Simulation summary

At the r2SCAN+D3(BJ) level, NaCdHBr2 (Pmmm, orthorhombic) shows an effective mass of electrons of 0.42 m₀.
In the lab, YTaO4 (P2/c) shows a volume of 12.25 Å³/atom (diffraction). According to PBE, yttrium tantalate (P-4m2, tetragonal) has a cell volume per atom of 12 Å^3/atom.
In experiments on GeO2 (rutile-type, P42/mnm), the highest zone-centre phonon is 873 cm⁻¹ (300 K, micro-Raman spectroscopy). At the PBEsol level, alpha-cristobalite germanium dioxide (P41212, tetragonal) (remark: without LO-TO splitting) shows a top zone-centre optical mode of 908 cm⁻¹.
According to PBEsol, VTa3Si4 (Pmmm, orthorhombic) has an enthalpy of formation of -0.3 eV/atom.
At the PBEsol level, YSc2AlN4 (P1, triclinic) shows a cell volume per atom of 12 Å^3/atom.
According to HSE06, ordered Al0.75In0.25Sb (P-43m, cubic) has a calculated minimum vertical band gap of 1.514 eV.
At the revTPSS level, InAlN2 (R3m) (-0.8% uniaxial strain along [0001]) shows a hole effective mass mh* harmonically averaged over directions of 0.259 m₀, an elastic strain energy of 1.024 meV/atom and a uniaxial tensile stress (negative in compression) of -2.392 GPa.
According to LDA, a 2D sheet of BiSbSeTe2 (remark: doubtful) has an ionization potential of 5.4 eV.